First-principles data

KAlTe<sub>2</sub> [I4/mcm] by hybrid DFT (HSE06) -> theoretical direct gap E<sub>g</sub>^dir 2.54 eV
Ag<sub>8</sub>Mg<sub>3</sub>Ga<sub>4</sub>TaF<sub>28</sub> [P1] by hybrid DFT (HSE06) -> theoretical direct gap E<sub>g</sub>^dir 1.84 eV
NiSnO<sub>3</sub> (nickel stannate) [R-3] by hybrid DFT (HSE06) -> theoretical direct gap E<sub>g</sub>^dir 3.53 eV, theoretical density 6.75 g/cm^3, formation energy with respect to competing phases 48 meV/atom
BeCdGe<sub>2</sub>P<sub>4</sub> [I-4] by hybrid DFT (HSE06) -> theoretical direct gap E<sub>g</sub>^dir 2.03 eV
SrSc<sub>4</sub>Si<sub>5</sub>O<sub>17</sub> [P2<sub>1</sub>/m] by hybrid DFT (HSE06) -> theoretical direct gap E<sub>g</sub>^dir 6.64 eV
Nb<sub>2</sub>Pd<sub>3</sub>Se<sub>8</sub> [Pbam] by hybrid DFT (HSE06) -> theoretical direct gap E<sub>g</sub>^dir 0.99 eV, theoretical fundamental gap including spin–orbit effects 0.88 eV
AgZnInTe<sub>3</sub> [Cm] by hybrid DFT (HSE06) -> theoretical direct gap E<sub>g</sub>^dir 1.02 eV, theoretical fundamental gap including spin–orbit effects 0.86 eV
ZnAl<sub>2</sub>Se<sub>2</sub>S<sub>2</sub> [C2] by hybrid DFT (HSE06) -> theoretical direct gap E<sub>g</sub>^dir 3.59 eV, theoretical fundamental gap including spin–orbit effects 3.49 eV
CaCdW<sub>2</sub>O<sub>8</sub> [I-4] by hybrid DFT (HSE06) -> theoretical direct gap E<sub>g</sub>^dir 4.78 eV
BaCaGdNbO<sub>6</sub> [P222] by hybrid DFT (HSE06) -> theoretical direct gap E<sub>g</sub>^dir 4.58 eV, theoretical fundamental gap including spin–orbit effects 4.55 eV
MnIrO4 [I41md] by hybrid DFT (HSE06) -> theoretical direct gap E<sub>g</sub>^dir 1.54 eV
BiSb3Te6 [R-3m] by hybrid DFT (HSE06) -> theoretical direct gap E<sub>g</sub>^dir 0.57 eV, theoretical fundamental gap including spin–orbit effects 0.06 eV [observed: BiSb3Te6 (alloy, R-3m): band gap 0.17 eV (FTIR absorption edge)]
YMoO<sub>3</sub> [Pnma] by r²SCANh -> theoretical direct gap E<sub>g</sub>^dir 2.53 eV, theoretical fundamental gap including spin–orbit effects 2.53 eV, theoretical density 6.38 g/cm^3
KHo(CO3)2 [C2/c] by hybrid DFT (HSE06) (remark: 4f levels left out) -> theoretical direct gap E<sub>g</sub>^dir 6.28 eV, theoretical fundamental gap including spin–orbit effects 6.26 eV
Ba<sub>3</sub>PbTe<sub>4</sub> [Pmmm] by hybrid DFT (HSE06) -> theoretical direct gap E<sub>g</sub>^dir 2.21 eV, theoretical fundamental gap including spin–orbit effects 1.61 eV
Cs<sub>2</sub>RuO<sub>4</sub> (cesium ruthenate) [Pnma] by hybrid DFT (HSE06) -> theoretical direct gap E<sub>g</sub>^dir 2.70 eV, theoretical fundamental gap including spin–orbit effects 2.68 eV
Al<sub>6</sub>Ge<sub>5</sub> [R-3c] by hybrid DFT (HSE06) -> theoretical direct gap E<sub>g</sub>^dir 1.13 eV
AgGe<sub>2</sub>Te<sub>3</sub> [C2/m] by DFT (r2SCAN) -> theoretical direct gap E<sub>g</sub>^dir 0.79 eV
Mg<sub>2</sub>NbN<sub>3</sub> [Cmc2<sub>1</sub>] by hybrid DFT (HSE06) -> theoretical direct gap E<sub>g</sub>^dir 3.96 eV
LaAsO4 [I41/a] by hybrid DFT (HSE06) -> theoretical direct gap E<sub>g</sub>^dir 6.32 eV
matlockite-type SrClF [P4/nmm] by hybrid DFT (HSE06) -> theoretical direct gap E<sub>g</sub>^dir 7.37 eV, theoretical fundamental gap including spin–orbit effects 7.32 eV, theoretical density 3.93 g/cm^3, formation energy with respect to competing phases -34 meV/atom
ZnBe<sub>2</sub>Te<sub>3</sub> [Cc] by hybrid DFT (HSE06) -> theoretical direct gap E<sub>g</sub>^dir 3.12 eV, theoretical fundamental gap including spin–orbit effects 2.44 eV
K<sub>2</sub>Mg(CO<sub>3</sub>)<sub>2</sub> (potassium magnesium carbonate) [R-3m] by hybrid DFT (HSE06) -> theoretical direct gap E<sub>g</sub>^dir 6.17 eV
SrO<sub>2</sub> (strontium peroxide) [I4/mmm] by hybrid DFT (HSE06) -> theoretical direct gap E<sub>g</sub>^dir 4.68 eV
AgAl<sub>3</sub>As<sub>2</sub>Te<sub>2</sub> [Cmm2] by r²SCAN+rVV10 -> theoretical direct gap E<sub>g</sub>^dir 1.28 eV
Bi<sub>2</sub>AsS<sub>2</sub> [C2/m] by hybrid DFT (HSE06) -> theoretical direct gap E<sub>g</sub>^dir 0.70 eV
Li<sub>5</sub>TaO<sub>5</sub> [C2/m] by hybrid DFT (HSE06) -> theoretical direct gap E<sub>g</sub>^dir 5.58 eV, theoretical fundamental gap including spin–orbit effects 5.40 eV, theoretical density 4.62 g/cm^3, formation energy with respect to competing phases 0 meV/atom
Y<sub>2</sub>(CN<sub>2</sub>)NBr [Cmmm] by hybrid DFT (HSE06) -> theoretical direct gap E<sub>g</sub>^dir 3.62 eV, theoretical fundamental gap including spin–orbit effects 2.89 eV
CdGaBO4 [Pnma] by hybrid DFT (HSE06) -> theoretical direct gap E<sub>g</sub>^dir 4.33 eV, theoretical density 5.85 g/cm^3, formation energy with respect to competing phases 24 meV/atom
tetragonal copper chromite [I4<sub>1</sub>/amd] by hybrid DFT (HSE06) -> theoretical direct gap E<sub>g</sub>^dir 2.17 eV
CdTi(BO<sub>3</sub>)<sub>2</sub> [R-3] by hybrid DFT (HSE06) -> theoretical direct gap E<sub>g</sub>^dir 4.59 eV
CaCo<sub>4</sub>O<sub>8</sub> [C2/m] by r²SCANh -> theoretical direct gap E<sub>g</sub>^dir 1.65 eV, theoretical density 4.54 g/cm^3, formation energy with respect to competing phases 39 meV/atom